formula & space group & experimental value & method & remark & result \\
\hline
orthorhombic Rb$_2$KNaAu$_4$Se$_2$S$_2$ & Imm2 & - & DFT-PBEsol & doubtful: the cell and its end members may not have kept one structure & energy of mixing ΔE$_{mix}$ (reference states: RbKAu$_2$SeS and RbNaAu$_2$SeS, both in space group Amm2) 3.605 meV/atom \\
monoclinic Cs$_2$LiAgThO$_4$ & Cm & - & r2SCAN+D4 & - & formation energy per atom -2.17 eV per atom \\
cubic Ca$_3$NSb & Pm-3m & a = 4.854 Å (powder X-ray diffraction) & DFT-PBEsol & - & cell parameter a 4.801 angstrom; density ρ 3.841 g/cc; average nearest-neighbor distance 2.600 angstrom; shortest Ca–X distance (X in the first shell) 2.401 angstrom; distance from Ca to its farthest first-shell neighbor 2.401 angstrom \\
cubic VIr$_3$ & Pm-3m & - & TM & - & formation energy per atom -0.49 eV per atom \\
rhombohedral Cu$_3$SbTe$_3$S & R3m & - & DFT-PBEsol & - & bulk elastic modulus 61 GPa \\
orthorhombic CaSeO$_4$ & Pmn2$_1$ & - & DFT (LDA) & - & computed direct gap E$_g$,dir 4.142 eV \\
ZnHgSeTe & P3m1 & - & DFT-PBEsol & - & C$_{44}$ 15.31 GPa; Poisson's ratio (Hill) 0.342; isotropic aggregate V$_P$ 3.227 km/s; speed of sound (shear waves, polycrystal) 1.579 km/s; θ$_D$ from elastic constants 173.4 K \\
monoclinic YInGaAlP$_4$ & Pm & - & DFT (LDA) & doubtful & conduction-band effective mass 0.17 m_0 \\